DFT results

When a (010)-oriented surface of CaIrIn<sub>2</sub> [No. 63] is calculated with r²SCAN, the surface energy is 0.79 J/m^2. When Hg<sub>2</sub>CdTe<sub>2</sub>S [No. 156] is calculated with r2SCAN+rVV10, the volume per atom is 31.4 Å³/atom. We ran r2SCAN+rVV10 on rhombohedral Al<sub>4</sub>C<sub>3</sub> and found that its bulk modulus B is 173 GPa. As measured, it has a bulk modulus of 233 GPa. When V<sub>O</sub><sup>0</sup> in Ca<sub>2</sub>RhIrO<sub>6</sub> [No. 12] is calculated with r²SCAN, the M<sub>tot</sub>(with vacancy) − M<sub>tot</sub>(pristine) is 0.75 μ_B. When Zr<sub>4</sub>O [No. 148] is calculated with r2SCAN+rVV10, the bulk modulus B is 130 GPa. We ran HSE06 on CuZn<sub>2</sub>AlS<sub>4</sub> [No. 121] and found that its calculated minimum direct energy gap is 3.02 eV, its ρ is 3.76 g/cm^3 and its energy relative to the most stable decomposition products is 1 meV/atom. When inverse perovskite Ba<sub>3</sub>SiO is calculated with HSE06, the calculated minimum direct energy gap is 0.69 eV, the calculated E<sub>g</sub> (with SOC) is 0.70 eV, the ρ is 4.92 g/cm^3 and the energy relative to the most stable decomposition products is -3 meV/atom. Experimentally, it has a band gap of 0.62 eV (orthorhombic inverse perovskite, ceramic, 300 K, diffuse reflectance). We ran r²SCAN on the (001) surface of BaSr4Ca11O16 [I4/mmm] and found that its surface energy is 1.46 J/m^2. When a (110)-oriented surface of ZnGa<sub>2</sub>GeN<sub>4</sub> [No. 31] is calculated with r2SCAN+rVV10, the E<sub>vac</sub> − E<sub>CBM</sub> (semilocal DFT) is 3.72 eV and the ionization energy (IE) calculated with a semilocal XC functional is 6.04 eV. We ran r²SCAN on Br at infinite dilution in AlTi<sub>3</sub>N<sub>4</sub> [No. 221] and found that its ΔH<sub>sol</sub>(Br on N site) is 4.11 eV, its enthalpy of solution of Br substituting for N at the solubility limit is 5.71 eV and its relaxation volume of Br on the N site is 17.7 Å³. When MgZrN<sub>2</sub> [No. 141] is calculated with G0W0 with the Wannier-Mott model (from r2SCAN) (remark: with the binding by the Wannier-Mott model), the calculated E<sub>g</sub>^opt (G0W0+BSE) is 1.61 eV and the energy of the lowest-lying direct excitonic state at the G₀W₀+BSE level is 1.61 eV. We ran HSE06 with spin-orbit coupling where it matters, at 300 K on ZnAs2 [P21/c] and found that its hole density-of-states effective mass (HSE06) is 0.84 m0. We ran r2SCAN+rVV10 on Cs<sub>2</sub>Y<sub>2</sub>Sb<sub>2</sub>Se<sub>9</sub> [No. 12] and found that its magnetic moment per atom is 0.00 μ_B/atom. When La4Ru2I [R-3m] is calculated with r2SCAN+rVV10, the shear modulus G is 15 GPa and the Young's modulus E is 40 GPa. When H<sub>i</sub> in Ca<sub>3</sub>Ta<sub>2</sub>O<sub>8</sub> [No. 88] is calculated with r2SCAN, against HSE06's band edges, the donor depth below E<sub>c</sub> is 1.71 eV, the trap depth of the deepest defect level, relative to the nearest band edge is 1.71 eV, the acceptor ionisation energy (E<sub>A</sub> − E<sub>V</sub>) is 4.12 eV and the formation energy of H_i⁺ at the VBM relative to H<sub>2</sub> gas is -2.51 eV. When La<sub>3</sub>BiO<sub>6</sub> [No. 148] is calculated with G0W0 from r2SCAN (with r2SCAN's spin-orbit coupling added), the calculated G0W0+SOC direct band gap is 4.20 eV and the calculated difference between the direct and fundamental band gaps (G0W0+SOC) is 0.06 eV.